DFT results

Formula, Space group, Method, Result, measured
K2O2, Cmce, DFT-HSE06, theoretical VBM–CBM gap 4.0 eV, -
Al2BaPd2, I4/mmm, "r2SCAN, for the best-conducting or the mean polarisation", lowest plasmon energy for the electric field along the most conductive direction or averaged over directions 10.42 eV, -
Pb4GeS5, P1, DFT-HSE06, magnetization M 0.0 μB per atom, -
Ca3NS, P3m1, DFT-r2SCAN, theoretical VBM–CBM gap 0.0 eV, -
AsRbSe2, Cc, DFT-r2SCAN, electronic dielectric permittivity εel (r2SCAN meta-GGA) 4.84, -
AgO, P2/m, DFT-r2SCAN, theoretical VBM–CBM gap 0.0 eV, AgO (P21/c): band gap 1.1 eV (upper end of a quoted experimental range)
AlITe, P21/c, "r2SCAN, averaged at 300 K", average hole effective mass 1.49 mₑ, -
GeTi, Pnma, DFT-r2SCAN, ΔHf -0.6 eV/atom, -
CFO3RbZn, P-6, DFT-r2SCAN, magnetization M 0.0 μB per atom, -
LiN2, P63/mmc, DFT-r2SCAN, average volume per atom 10 Å³/atom, -
BaCaO6SeSr, F-43m, "r2SCAN with independent particles and HSE06's gap, at 589 nm", birefringence Δn at 589 nm for a photon energy below the direct gap 0.000; n at 589 nm (for ħω < direct Eg) 1.91, -
Ba2PbB6O12, R-3c, "the Bethe-Salpeter equation (on r2SCAN's bands, from G0W0's gap)", theoretical first bright exciton energy (based on the G0W0 gap) 5.74 eV, -